First-principles data

compound & symmetry & system & functional & remark & result & expt. \\
\hline
CdPb$_{2}$SeTe$_{2}$ (100) & Imm2, orthorhombic & 8.7 Å film & r²SCAN & - & electron affinity 4.10 eV & - \\
Sr$_{3}$BaSeTe$_{3}$ & Amm2, orthorhombic & - & PET-OMAD-S (machine-learned potential) & - & volume 35.8 Å³/atom & - \\
Al$_{3}$Ga$_{3}$P$_{2}$As$_{4}$ & Pm, monoclinic & point defect Sn$_\text{As}$ (site 4 of 4), 1 in 8 & r²SCAN & - & lattice constant a 5.697 Å; lattice constant b 3.943 Å; lattice constant c 12.00 Å; mean distance from the doped site to its 4 nearest neighbours 2.600 Å; change in volume per atom 2.236 % & - \\
La4GePTe2 & P2/m & Se substituting for P, 1 in 4 & LDA & doubtful: it includes the strain energy of another functional's geometry & substitution energy -0.97 eV & - \\
In$_{4}$GeS$_{3}$ & Pmmn, orthorhombic & - & r²SCAN & - & volume 26.0 Å³/atom & - \\
Tl5Te3 & I4/mcm & P substituting for Te (10-fold site), 1 in 12 & LDA & - & substitution energy 1.74 eV & - \\
ZrNiGeAs & P4/nmm, tetragonal & - & PBEsol & - & bulk modulus 143 GPa & - \\
PbCa$_{3}$H$_{2}$ (110) & Cmcm, orthorhombic & 6.9 Å film & LDA & doubtful: it includes the strain energy of another functional's geometry & surface energy 0.88 J/m2 & - \\
CdO & Fm-3m, cubic & point defect Ta$_\text{Cd}$, 1 in 16 & r²SCAN & - & lattice constant a 4.750 Å; mean distance from the doped site to its 6 nearest neighbours 2.020 Å; change in volume per atom 2.865 % & - \\
HgSe & Cm, monoclinic & - & PBEsol & - & volume 28.9 Å³/atom & HgSe (F-43m): volume = 28.15 Å³/atom (diffraction) \\
CrBaS$_{2}$ & P4/nmm, tetragonal & - & HSE06 & - & largest spin moment on one atom 3.410 μB & - \\
RhCoYB$_{2}$C & I-4m2, tetragonal & - & SevenNet-0 (machine-learned potential) & - & energy of mixing from YRh2B2C and YCo2B2C in the I4/mmm structure 24.35 meV/atom & - \\
BeCN2 & - & (100) film, about 9 Å thick (on the ordered crystal's own axes), with Ge for the outermost C & LDA & - & ionization energy 5.14 eV & - \\
Cu3Sn & P63/mmc & Pd substituting for Cu, 1 in 18 & r²SCAN & doubtful & substitution energy -0.75 eV & - \\
Al$_{2}$Ag$_{2}$Co (100) & I4mm, tetragonal & 11.8 Å film & vdW-DF2 & - & density of states within about 0.2 eV of the Fermi level 0.487 states/eV per atom; spin polarisation near the Fermi level -5.93 %; largest spin moment on one atom 1.300 μB & - \\
Ga$_{2}$Pt$_{4}$Sr (001) & P4$_{2}$/mnm, tetragonal & 4.0 Å film & HSE06 & - & computed band gap 0.00 eV & - \\
PtSnTi$_{2}$Se$_{8}$ & C2/m, monoclinic & nanosheet, 2 layers & HISS & - & electron affinity 5.26 eV & - \\
Mo$_{6}$V$_{3}$Nb$_{3}$Si$_{4}$ & P1, triclinic & - & HSE06 & - & computed band gap 0.00 eV & - \\
MoSnSe$_{4}$ & - & point defect Cl$_\text{Se}$ (next to 2 Mo and 1 Sn) in a sheet, 1 in 24 & PBEsol & - & substitution energy -0.76 eV & - \\
Ti8Pd2CoCu & C2/m & - & MACE-MPA-0 (machine-learned potential) & - & shear modulus (Hill average) 51.29 GPa; Young's modulus (Hill average) 138.1 GPa; highest zone-centre vibration of the computed cell 308.6 cm⁻¹; energy of mixing from Ti4PdCu and Ti4PdCo in the Cmmm structure 6.558 meV/atom; Poisson's ratio (Hill average) 0.346; longitudinal speed of sound in a polycrystal 5.827 km/s & - \\
TaHf$_{4}$Se$_{10}$ & P-3m1, trigonal & point defect As$_\text{Se}$ (site 1 of 5), 1 in 40 & PET-MAD-S 1.6 (machine-learned potential) & doubtful: it includes the strain energy of another functional's geometry & substitution energy 2.11 eV & - \\
In$_{2}$SrGe$_{2}$O$_{8}$ & P-3, trigonal & - & r²SCAN & - & shear modulus (Hill average) 20.84 GPa; Young's modulus (Hill average) 57.55 GPa; elastic constant C11 119.3 GPa; elastic constant C12 69.36 GPa; elastic constant C13 61.40 GPa; elastic constant C33 103.0 GPa & - \\
U$_{3}$As$_{4}$ & I-43d, cubic & point defect C$_\text{i}^{×}$, 28-atom cell, As-rich & PET-OMat-S (machine-learned potential) & - & defect formation energy 1.80 eV & - \\
FeSi2 & P4/mmm & Na substituting for Fe, 5.56% Na & PBEsol & - & density of states within about 0.4 eV of the Fermi level 0.416 states/eV per atom & - \\
InCuAg$_{4}$ & Cm, monoclinic & point defect Vac$_\text{In}^{×}$ (12-fold site), 36-atom cell, from the pure elements & r²SCAN & - & defect formation energy 0.51 eV & - \\
Pb4SSeTe2 & R-3m & neutral Se vacancy, 32-atom cell & PBEsol & - & computed gap between filled and empty levels 0.000 eV & - \\
Pt3Bi2Se2 & I213 & - & AM05 & - & density of states within about 0.4 eV of the Fermi level 0.260 states/eV per atom & - \\
Mo$_{2}$Sc$_{2}$C$_{3}$ (001) & C2/m, monoclinic & 15.5 Å film & PBEsol & - & work function 4.00 eV & - \\
Ta$_{4}$SiSe$_{8}$ & F-43m, cubic & point defect Bi$_\text{Si}$, 1 in 4 & SevenNet-0 (machine-learned potential) & - & substitution energy 0.66 eV & - \\
RuSrGe$_{3}$ & I4mm, tetragonal & - & WC & - & density of states within about 0.2 eV of the Fermi level 0.572 states/eV per atom & - \\
CoTa & P6$_{3}$/mmc, hexagonal & - & r²SCAN & - & computed band gap 0.00 eV & - \\
AuCuO$_{2}$ (10-10) & P6$_{3}$/mmc, hexagonal & 5.2 Å film & HSE06 & doubtful & work function 6.28 eV & - \\